Simulation summary

DFT-PBEsol run on MgHfPd2 (Fm-3m), +3% biaxial strain in the (111) plane finished: density of states within about 0.2 eV of the Fermi level = 0.577 states/eV per atom, mean Fermi velocity = 5.964 10⁵ m/s, energy relative to the unstrained cell = 20.26 meV/atom, mean in-plane stress, positive in tension = 6.299 GPa
DFT-r2SCAN run on Ge2Sn4SiC (#38) (remark: without LO-TO splitting) finished: top optical phonon = 488 cm-1
DFT (LDA) run on beta-As2Te3 (#166), uniaxially strained by -4.5% along [0001] finished: volume = 25.9 Å³/atom; vs observed: unstrained As2Te3 (C2/m): volume = 28.25 Å³/atom (diffraction)
EAM (force field) run on CoCu5 (Cmmm) finished: bulk modulus = 132 GPa
DFT-PBEsol run on AgCu5 (#123) (remark: without LO-TO splitting) finished: top optical phonon = 250 cm-1
PET-MAD-S 1.6 (machine-learned potential) run on AgInTe2O8 (#12), (001) biaxial strain, ε = +1.5% (remark: doubtful: it relaxed to a cell whose proportions differ from the given one's by over 8%) finished: energy relative to the unstrained cell = 1.804 meV/atom, mean in-plane stress, positive in tension = 1.240 GPa
PET-OMAD-S (machine-learned potential) run on La2RuP (Amm2) (remark: doubtful: it relaxed to a cell whose proportions differ from the given one's by over 8%) finished: energy of formation = -0.88 eV/atom
AM05 run on Sc2Si2Se7 (#12) finished: energy of formation = -0.79 eV/atom
DFT (LDA) run on BiSCl (#156) finished: computed band gap = 1.43 eV; vs observed: BiSCl (Pnma): band gap = 1.9 eV (powder)
DFT (LDA) run on ZrSnPtS4Se2 (#8) finished: hole mass (harmonic mean over directions) = 0.431 m_e
HISS run on K2Li4AsSb (#25) (remark: without LO-TO splitting) finished: top optical phonon = 442 cm-1
DFT (LDA) run on Pb3Cd2SeTe4 (#166) (remark: without LO-TO splitting) finished: top optical phonon = 137 cm-1